DFT results

zincblende GaAs
functional: GFN1-xTB (tight binding)
volume: 24.1 Å³ per atom
experiment: volume 22.59 Å³/atom (diffraction)

InZnSiN3 (Cc)
functional: PBEsol
volume: 11.8 Å³ per atom

InGa₂BN₄ (Cm), at 10 GPa
functional: PBEsol
volume: 10.3 Å³ per atom

lanthanum yttrium lutetium oxide LaYLu₂O₆ (P4/mmm)
functional: MACE-MPA-0 (machine-learned potential)
volume: 14.9 Å³ per atom

Li₆CS (P6̄m2), +3% biaxial strain in the (0001) plane
functional: AM05
volume: 12.9 Å³ per atom

ordered In₀.₄Ga₀.₂Al₀.₄As (R3m)
functional: PBEsol
volume: 24.9 Å³ per atom

intermetallic Ru₂IrCuAl₄ (Pmmm), +2.25% biaxial strain in the (100) plane
functional: PBE
volume: 13.9 Å³ per atom

ordered Ge₀.₅Si₂.₅N₄ (Pm), -0.75% biaxial strain in the (100) plane
functional: LDA
volume: 10.5 Å³ per atom

ordered In₀.₅Ga₁.₅O₃ (Cm), +1% biaxial strain in the (010) plane
functional: PET-OMat-S (machine-learned potential)
volume: 12.5 Å³ per atom

intermetallic RhIrAl₂ (P4/mmm)
functional: PBE
volume: 13.6 Å³ per atom

D022 NbAl₃ (I4/mmm)
functional: PBE
volume: 16.1 Å³ per atom

intermetallic Au₃In₂Ag (C2/m), at 6 GPa
functional: PET-OMAD-S (machine-learned potential)
volume: 17.7 Å³ per atom